Calculated properties

formula & space group & system & functional & V/N [A^3/atom] & observed \\
\hline
cobalt distannide & I4/mcm, no. 140 & - & vdW-DF3-opt1 & 18 & volume = 18.42 Å³/atom (diffraction) \\
BeZnSe2 & P3m1, no. 156 & - & PET-MAD-S 1.6 (machine-learned potential) & 20 & - \\
In3GaAs3Sb & Pm & - & PBEsol & 28 & - \\
Zr3N2 & R-3m, no. 166 & at a pressure of 4.5 GPa & r²SCAN & 14 & - \\